{"formula": "monoclinic Mg₅ZnO₆ (magnesium zinc oxide)", "sg": "No. 10", "case": "-3.6% [001] uniaxial strain, lateral dimensions fixed", "xc": "DFT-PBE", "remark": "without LO-TO splitting", "maximum zone-center phonon frequency (no LO-TO splitting) [1/cm]": 636}
{"formula": "vacancy-ordered double perovskite Cs2SnCl6", "sg": "Fm-3m", "case": "+2% biaxial strain in the (001) plane", "xc": "PET-OMAD-S+D3(BJ) (machine-learned potential)", "remark": "without LO-TO splitting", "maximum zone-center phonon frequency (no LO-TO splitting) [1/cm]": 304, "experiment": "unstrained Cs2SnCl6 (vacancy-ordered double perovskite, Fm-3m): highest zone-centre phonon 308 cm⁻¹ (powder, Raman spectroscopy)"}